Q: What does PBEsol give for AlAs₂Ga₃P₂ (Fmm2) (shear strain of +5.4% between the [010] and [001] directions) (remark: without LO-TO splitting)?
A: The highest Γ-point phonon frequency is 420 cm^-1.

Q: What does r2SCAN give for scheelite-type scandium vanadate (remark: without LO-TO splitting)?
A: The highest Γ-point phonon frequency is 839 cm^-1.
In the lab, it shows a highest zone-centre phonon of 826.1 cm⁻¹ (powder, Raman).

Q: What does r2SCAN give for Mg₂Se₄TeZn₃ (R3m) (ε = -3.6% along [11̄00], all other strain components zero) (remark: without LO-TO splitting)?
A: The highest Γ-point phonon frequency is 354 cm^-1.

Q: What does PBEsol give for Zn2STe (P3m1) (+3% uniaxial strain along [11-20]) (remark: without LO-TO splitting)?
A: The highest Γ-point phonon frequency is 321 cm^-1.

Task: estimate the PBEsol result for tetragonal YNbO4 (I41/a) (+0.75% uniaxial strain along [001]) (remark: without LO-TO splitting).
Answer: highest Γ-point phonon frequency 786 cm^-1
Experimentally, unstrained YNbO4 (M fergusonite (monoclinic), C2/c) has a highest zone-centre phonon of 832 cm⁻¹ (Raman-active modes only, Raman spectroscopy).

Task: estimate the HSE06 result for intermetallic TaCu₂Al (P4/mmm) (at the lattice parameters of TaRh₂Al) (remark: without LO-TO splitting).
Answer: highest Γ-point phonon frequency 270 cm^-1

Q: What does PBEsol give for Cs5F4Cl (C2/m) (+2.25% shear strain between [100] and [010]) (remark: without LO-TO splitting)?
A: The highest Γ-point phonon frequency is 197 cm^-1.

Q: What does CHGNet 0.3.0 (machine-learned potential) give for SnCSi (Imm2) (+2.4% biaxial strain in the (001) plane, other dimensions held) (remark: without LO-TO splitting)?
A: The highest Γ-point phonon frequency is 523 cm^-1.

Task: estimate the r2SCAN result for the potassium indium fluoride K₂InF₅ (P4/mmm) (remark: without LO-TO splitting).
Answer: highest Γ-point phonon frequency 580 cm^-1

Q: What does PET-MAD-S 1.6 (machine-learned potential) give for Hg₂SSe₄TeZn₄ (C2) (shear strain of +3.6% between the [100] and [010] directions) (remark: without LO-TO splitting)?
A: The highest Γ-point phonon frequency is 284 cm^-1.

Task: estimate the r2SCAN result for Al₂AsGaInSb₃ (Amm2) (remark: without LO-TO splitting).
Answer: highest Γ-point phonon frequency 323 cm^-1

Q: What does PET-OMat-S (machine-learned potential) give for AlAsGa₂Sb₂ (I4̄m2) (-3% uniaxial deformation along [110]) (remark: without LO-TO splitting)?
A: The highest Γ-point phonon frequency is 251 cm^-1.

Task: estimate the r2SCAN result for ZrSi2 (Cmcm) (+3% uniaxial strain along [100]) (remark: without LO-TO splitting).
Answer: highest Γ-point phonon frequency 442 cm^-1

Task: estimate the SevenNet-0 (machine-learned potential) result for Ca2AlTaO6 (R-3) (remark: without LO-TO splitting).
Answer: highest Γ-point phonon frequency 840 cm^-1

Task: estimate the PBEsol result for BCl₂O₃RbZn₂ (R32) (at 1.5 GPa) (remark: without LO-TO splitting).
Answer: highest Γ-point phonon frequency 1264 cm^-1

Q: What does r2SCAN give for Ti3Fe2Ga (P4/mmm) (remark: without LO-TO splitting)?
A: The highest Γ-point phonon frequency is 351 cm^-1.

Task: estimate the r2SCAN result for the magnesium cadmium sulfide MgCd₂S₃ (P3̄m1) (under biaxial strain of +3% in the (0001) plane) (remark: without LO-TO splitting).
Answer: highest Γ-point phonon frequency 303 cm^-1

Q: What does HSE06 give for intermetallic MgYScPt₂ (I4̄m2) (+1.5% (001) biaxial strain, out-of-plane dimension fixed) (remark: without LO-TO splitting)?
A: The highest Γ-point phonon frequency is 331 cm^-1.

Task: estimate the r2SCAN result for aluminum monoxycarbide (R3̄m) (under biaxial strain of +2.25% in the (101̄0) plane) (remark: without LO-TO splitting).
Answer: highest Γ-point phonon frequency 754 cm^-1

Q: What does PBEsol give for the magnesium ruthenium copper silicide MgRuCuSi (F4̄3m) (remark: without LO-TO splitting)?
A: The highest Γ-point phonon frequency is 344 cm^-1.

Task: estimate the r2SCAN result for Cs2H2SSe (Pm) (remark: without LO-TO splitting).
Answer: highest Γ-point phonon frequency 2656 cm^-1

Q: What does PET-OMat-S (machine-learned potential) give for TaPt8 (I4/mmm) (remark: without LO-TO splitting)?
A: The highest Γ-point phonon frequency is 171 cm^-1.

Task: estimate the r2SCAN result for AsFrNa₂S₄ (I4̄2m) (+2.25% (100) biaxial strain, out-of-plane dimension fixed) (remark: without LO-TO splitting).
Answer: highest Γ-point phonon frequency 395 cm^-1

Task: estimate the PBEsol result for the scandium palladium oxide Sc₃PdO (I4/mcm) (remark: without LO-TO splitting).
Answer: highest Γ-point phonon frequency 429 cm^-1